We ran PBE+D3(BJ) on NbW3S7Se (P3m1) (+2% uniaxial strain along [1-100]) and found that its volume is 18 Å³/atom.
When CoBi2VO6 (C2/c) is calculated with PBE+U, the volume is 13 Å³/atom.
We ran vdW-DF-C09 on MgSnN2 (P3m1) (remark: without LO-TO splitting) and found that its highest zone-center phonon frequency is 639 cm-1.
When LaPd2Ge2 (I4/mmm) (at 6 GPa) is calculated with GGA-PBE (remark: without LO-TO splitting), the highest zone-center phonon frequency is 244 cm-1.
When Pb3BPO3 (P63/mmc) is calculated with r2SCAN+rVV10, the bulk modulus is 57 GPa.
When WSiC2 (P3m1) (+1.5% biaxial strain in the (0001) plane) is calculated with PET-OMat-S (machine-learned potential), the volume is 12 Å³/atom.
Experimentally, VN (Fm-3m) has a volume of 8.77 Å³/atom (diffraction). When zinc-blende VN (F-43m) is calculated with GGA-PBE, the volume is 11 Å³/atom.
Measurements on C (graphite, P63/mmc) find a density of 2.267 g/cm³ (288 K, X-ray density). When 4H diamond (C) is calculated with r²SCAN, the lattice constant a is 2.512 Å, the lattice constant c is 8.287 Å, the density is 3.523 g/cm³ and the mean distance to the nearest neighbour is 1.540 Å.
When Eu2CoSn2O7 (P-421m) is calculated with PBE+U, the volume is 17 Å³/atom.
Experiment gives ZrO2 (tetragonal, P42/nmc) a smallest direct gap of 5.87 eV (film, nanostructure, 5 nm layers in Al2O3 nanolaminate, Al2O3 absorption subtracted, optical transmission and reflection). When tetragonal ZrO2 (-1.5% biaxial strain in the (001) plane, other dimensions held) is calculated with HSE06@PBE, the calculated smallest direct gap is 6.292 eV.
When ordered Sn0.125Ge0.125Si0.75 (Cm) (-0.8% biaxial strain in the (010) plane) is calculated with GFN1-xTB (tight binding), the energy relative to the unstrained cell is 1.416 meV/atom and the mean in-plane stress, positive in tension is -1.233 GPa.
We ran GGA-PBE on PdAuCu2Sn2 (Cmmm) (remark: doubtful) and found that its density of states within about 0.4 eV of the Fermi level is 0.335 states/eV per atom.
We ran DFT-LDA on ordered AlAs0.5Sb0.5 (P3m1) and found that its hole mass (harmonic mean over directions) is 0.234 m_e, its shear modulus (Hill average) is 35.47 GPa, its Young's modulus (Hill average) is 89.66 GPa, its elastic constant C11 is 114.9 GPa and its elastic constant C12 is 41.55 GPa.
We ran GGA-PBEsol on TiTaNbMo3 (Cmm2) and found that its density of states within about 0.2 eV of the Fermi level is 0.929 states/eV per atom.
We ran GGA-PBEsol on HgCuAs (P4/nmm) (at 3 GPa) and found that its density of states within about 0.2 eV of the Fermi level is 0.313 states/eV per atom.
When ordered Mg0.5Zn0.5Te (P-4m2) (+1% biaxial strain in the (001) plane) is calculated with GGA-PBE, the volume is 32 Å³/atom.
When ordered Si0.5Ge0.5 (P63/mmc) is calculated with DFT-LDA, the lowest optical phonon at the zone centre (negative if imaginary) is 59.62 cm⁻¹.
When a two-dimensional crystal of TiOCl (+2.4% biaxial strain in its plane) is calculated with GGA-PBE, the work function is 5.1 eV.
We ran rigid-ion Morse (force field) on Mn2ZrTiO6 (R3) and found that its bulk modulus is 139 GPa.
We ran PBE+D3(BJ) on HfVS4 (P-6m2) (+0.8% biaxial strain in the (0001) plane) and found that its net magnetic moment is 0.1 μB/atom.
When Ta5NbC2N4 (Cm) is calculated with DFT-LDA, the density of states within about 0.4 eV of the Fermi level is 0.235 states/eV per atom.
When LuCuF2Cl2 (P4mm) is calculated with r2SCAN+rVV10, the mean electron effective mass is 0.39 m_e.
We ran GGA-PBEsol on Sn2HfTiO6 (Amm2) (on the lattice of Pb2HfTiO6) and found that its hole mass (harmonic mean over directions) is 0.491 m_e.
When WMnO4 (Cmmm) is calculated with LAK, the net magnetic moment is 0.7 μB/atom.
We ran MACE-MPA-0 (machine-learned potential) on ZrOS (P213) and found that its shear modulus (Hill average) is 51.82 GPa, its Young's modulus (Hill average) is 138.4 GPa, its elastic constant C11 is 204.2 GPa, its elastic constant C12 is 108.3 GPa, its elastic constant C44 is 54.59 GPa and its Poisson's ratio (Hill average) is 0.336.
When AlIn3NSb3 (R3m) is calculated with GGA-PBEsol, the density is 5.769 g/cm³, the mean distance to the nearest neighbour is 2.326 Å, the lattice constant a is 8.485 Å, the lattice constant c is 10.40 Å and the mean distance from the N site to its 4 nearest neighbours is 2.172 Å.
When MnNbSb2 (P-3m1) is calculated with GGA-PBEsol, the net magnetic moment is 0.9 μB/atom.
When AlWMo (I4mm) is calculated with PET-OMat-S (machine-learned potential), the volume is 16 Å³/atom.
When TaS2 (R-3m) (-1.5% biaxial strain in the (0001) plane) is calculated with PBE+D3(BJ), the density of states within about 0.2 eV of the Fermi level is 0.444 states/eV per atom, the energy relative to the unstrained cell is 5.887 meV/atom and the mean in-plane stress, positive in tension is -3.308 GPa.
We ran DFT-LDA on ordered NbAs0.5P0.5 (Imm2) (-2.25% biaxial strain in the (001) plane) and found that its calculated band gap is 0.0 eV.
When half-Heusler TaFeSb is calculated with r²SCAN, the volume is 17 Å³/atom.
We ran SevenNet-0 (machine-learned potential) on Hf3SiO8 (Immm) (+1.6% uniaxial strain along [010]) and found that its energy relative to the unstrained cell is 3.415 meV/atom and its uniaxial stress, positive in tension is 5.868 GPa.